Computed values

With r2SCAN meta-GGA, we obtain for Y3GaO6 [Cmc21] (+2.4% uniaxial strain along [100]) (remark: doubtful) a hole conductivity effective mass (directional harmonic mean) of 1.877 m₀. With r2SCAN meta-GGA, we obtain for Fe12Al3Ga [Imm2] (spins ferromagnetic) a DOS within ~0.4 eV of E_F of 0.552 states/eV per atom, a spin polarisation in the vicinity of the Fermi level of -42.76 % and a maximum local spin moment of 2.473 Bohr magnetons. Calculations on Ta4CoFe3 [P4/mmm] with r2SCAN meta-GGA yield a DOS within ~0.2 eV of E_F of 0.667 states/eV per atom, a spin polarisation in the vicinity of the Fermi level of 66.45 %, a VRH shear modulus G of 76.14 GPa, a VRH Young's modulus of 204.4 GPa, a C11 of 317.9 GPa and a C12 of 168.5 GPa. Calculations on ScRuIn5 [P4/mmm] with PBEsol+SOC yield a DOS within ~0.2 eV of E_F of 0.438 states/eV per atom. Calculations on MgCd5S3Te3 [P3m1] with PET-OMAD-S (machine-learned potential) yield a C44 of 7.45 GPa, a ν (Hill average) of 0.389, a longitudinal wave velocity of the polycrystalline aggregate of 3.477 km s⁻¹, a transverse acoustic velocity v_T in polycrystalline form of 1.484 km s⁻¹ and a Debye temperature Θ_D from the average sound velocity of 162.6 K. With DFT (PBEsol), we obtain for B20 PtAl a DOS within ~0.2 eV of E_F of 0.202 states/eV per atom. Calculations on Mg3HgSe4 [Pmm2] (on the lattice of Cd3HgSe4) with DFT (PBEsol) yield a m_e* of 0.14 m₀. With HSE06 hybrid DFT, we obtain for anti-K2NiF4-type Ca4Bi2O a mean atomic volume of 26.6 Å3/atom. Calculations on MgCdSn4O6 [Pm] with DFT (PBEsol) yield a formation energy of -1.40 eV/atom. With r²SCAN+SOC, we obtain for SrCaPd2Sn4Si2 [C2] a computed band gap of 0.00 eV. With DFT (PBEsol), we obtain for B2 lead monosulfide (at 1.5 GPa) a mean atomic volume of 22.4 Å3/atom. In experiments on PbS (Fm-3m) at ambient pressure, the volume is 26.15 Å³/atom (diffraction). Calculations on Nb2Sn3Ge [Fdd2] with PET-MAD-S 1.6 (machine-learned potential) yield a mean atomic volume of 21.3 Å3/atom. Calculations on YTaN2O [P3221] with r2SCAN meta-GGA yield a formation energy of -2.18 eV/atom. Calculations on Sc4RuCu2Zn [R-3m] with MACE-MPA-0 (machine-learned potential) yield a bulk modulus B of 90 GPa. Calculations on Ag4Y3SbO4S4 [I4mm] with r2SCAN meta-GGA yield a m_e* of 0.55 m₀. Calculations on Cs2NaLi2Br5 [P1] (-3% uniaxial strain along [100]) with HSE12 yield a computed direct band gap of 5.865 eV. With v2-sregTM, we obtain for RhNi7 [Fm-3m] (-2.4% biaxial strain in the (001) plane, other dimensions held) a net magnetization of 0.68 μB per atom. With HSE06 hybrid DFT, we obtain for stannous sulfide (SnS) [P21/m] (+3% biaxial strain in the (010) plane) a mean atomic volume of 26.0 Å3/atom. In the lab, unstrained SnS (Pnma) shows a volume of 24.19 Å³/atom (diffraction). With DFT (PBEsol), we obtain for CaWMnP2 [I-4m2] (+2% uniaxial strain along [100], other dimensions held) a DOS within ~0.2 eV of E_F of 0.647 states/eV per atom, a spin polarisation in the vicinity of the Fermi level of -3.22 %, a maximum local spin moment of 2.358 Bohr magnetons, an energy relative to the unstrained structure of 3.342 meV per atom and a longitudinal stress in uniaxial tension (+) or compression (−) of 3.512 GPa. With r2SCAN meta-GGA, we obtain for RuAu7 [Fm-3m] (on the lattice of RuIr7) a net magnetization of 0.00 μB per atom. Calculations on carbon dioxide (CO2) [Pnma] with HSE06+D3 (remark: doubtful: two programs disagree under rVV10) yield a mean atomic volume of 15.3 Å3/atom. Experiment gives CO2 (Pa-3) a volume of 14.82 Å³/atom (150 K, diffraction). Calculations on VS3 [P-1] with r²SCAN+rVV10 (remark: doubtful: it includes the strain energy of another functional's geometry) yield a formation energy of -0.88 eV/atom. Calculations on Sr2LaNbO6 [C2/m] with WC yield a computed band gap of 3.12 eV. Calculations on C12H12N2Te2 [P-1] (+1.5% uniaxial strain along [001]) with HSE06+D3(BJ) yield a m_e* of 1.10 m₀. With PET-OMat-S (machine-learned potential), we obtain for a two-dimensional (2D) nanosheet of AgSbGa2S5 (+1% biaxial strain in its plane) an energy relative to the unstrained structure of 1.039 meV per atom and a mean in-plane stress (σ_xx + σ_yy)/2 (negative in compression) of 1.211 N/m. Calculations on ZnAuAlTe4 [I-4] with PET-OMAD-S (machine-learned potential) yield a VRH shear modulus G of 5.52 GPa, a VRH Young's modulus of 15.81 GPa, a C11 of 41.00 GPa, a C12 of 37.76 GPa, a C13 of 33.87 GPa and a C33 of 56.38 GPa. Calculations on La2YIn3Se6 [C2/m] with SevenNet-0 (machine-learned potential) yield a mean atomic volume of 30.7 Å3/atom. Calculations on CsTlSe [P4/nmm] with HSE06 hybrid DFT yield a mean atomic volume of 39.5 Å3/atom. With DFT (PBEsol), we obtain for TaIrNi2 [P4/mmm] a lowest q = 0 optical phonon frequency ν_opt (minus sign if imaginary) of 122.5 cm^-1. With MACE-MPA-0 (machine-learned potential), we obtain for hexaindium heptasulfide (In6S7) [P21/m] (+1.5% biaxial strain in the (001) plane, other dimensions held) an energy relative to the unstrained structure of 3.422 meV per atom and an average in-plane stress (tensile positive) of 1.460 GPa. With DFT-LDA, we obtain for Ta3Nb3Pt2 [Pmm2] a mean atomic volume of 16.6 Å3/atom. With r2SCAN meta-GGA, we obtain for LuScCu2O2Se2 [P4mm] (remark: doubtful) a hole conductivity effective mass (directional harmonic mean) of 0.603 m₀.